[DFT-HSE06] N2PoZr2 [I4/mmm]: calculated energy gap = 0.00 eV
[DFT-HSE06] AlB3O6 [P21/c]: calculated energy gap = 7.09 eV
[DFT-r2SCAN] orthorhombic LaYO3 [Pnma]: calculated energy gap = 4.97 eV
[DFT-r2SCAN] S4Y3 [I4/mmm]: calculated energy gap = 0.00 eV
[DFT-HSE06] GaMgPSe [R3m]: calculated energy gap = 2.34 eV
[DFT-r2SCAN] GeRu3Te2 [P6_3/mmc]: calculated energy gap = 0.00 eV
[HSE06+D3] Se2Si [P-4m2]: calculated energy gap = 1.61 eV [observed: Se2Si (phase not stated): band gap 2.4 eV]
[DFT-HSE06] Mg2MnN2 [Ibam]: calculated energy gap = 1.56 eV
[DFT-HSE06] BiCu2SbS4 [Cm]: calculated energy gap = 1.35 eV
[DFT-HSE06] monoclinic AsFeO4: calculated energy gap = 4.13 eV
[DFT-HSE06] H3INNa [P2_1/m]: calculated energy gap = 4.61 eV
[DFT-HSE06] Al2F6KO6RbTa2 [Cm]: calculated energy gap = 6.49 eV
[DFT-HSE06] CdMg2S3 [Cmc2_1]: calculated energy gap = 3.70 eV
[DFT-r2SCAN] NiPd2Zr [P6_3/mmc]: calculated energy gap = 0.00 eV
[r2SCANh] Cu3K6MnS8Se4Ta2 [Fddd]: calculated energy gap = 1.23 eV
[DFT-HSE06] NaCa13Cm(O2)15 [I4]: calculated energy gap = 5.19 eV
[r2SCAN+rVV10] In19Se18 [P-6m2]: calculated energy gap = 0.00 eV
[DD-r2SCANH with spin-orbit coupling] ordered Mg0.8Zn0.2O [I4/m]: calculated energy gap = 6.99 eV
[DFT-HSE06] AgAuGaInO4 [Pmma]: calculated energy gap = 1.38 eV
[DFT-HSE06] Bi16CrMoSb14Te48 [Cm]: calculated energy gap = 0.62 eV
[DFT-r2SCAN] Nb2Rh10PSe [P4/mmm], no spin: calculated energy gap = 0.00 eV
[HSE06+D3] beta-GaSe [P6_3/mmc]: calculated energy gap = 1.76 eV [observed: band gap 2.0 eV]
[r2SCAN+rVV10] SrPdO3 [Cmcm]: calculated energy gap = 0.86 eV
[DFT-HSE06] As4CdHgSi2 [I-4]: calculated energy gap = 0.95 eV
[DFT-r2SCAN] Cl9Cu2H4Li2Mg2P [P1]: calculated energy gap = 3.10 eV
[DFT-r2SCAN] VSe [P63/mmc], no spin: calculated energy gap = 0.00 eV
[DFT-HSE06] BiAsO4 [P21/c]: calculated energy gap = 4.81 eV
[r2SCAN+U] Cu2Nd3O28PS3Te4Ti [P1] (remark: 4f levels left out): calculated energy gap = 2.46 eV
[DFT-HSE06] CrO4Sc [I4_1/amd]: calculated energy gap = 1.19 eV
[DFT-r2SCAN] Ge2O6Ti [C2/c]: calculated energy gap = 3.81 eV
[G0W0 with spin-orbit coupling] Br3Cd2Cl7Tl6 [Cm]: calculated energy gap = 4.16 eV
[DFT-HSE06] BiO4Y [I4_1/amd]: calculated energy gap = 2.53 eV